Computed values

We ran DFT (PBEsol) on Li substituting for V in tetragonal LaVO4 (I41/amd) (1 in 6) and found that its a is 7.433 Å, its c-axis lattice parameter is 6.516 Å, its doped-site bond distance d_avg, averaged over the 4 nearest neighbours is 1.870 Å and its per-atom volume change ΔV/V0 is 0.479 %.

Experimentally, MgSiO3 (Pnma) has a = 4.929 Å (single crystal, single-crystal XRD, on the paper's own axes). When bridgmanite (MgSiO₃) is calculated with r2SCAN meta-GGA, the a is 4.933 Å, the length of lattice vector b is 6.899 Å and the c-axis lattice parameter is 4.774 Å.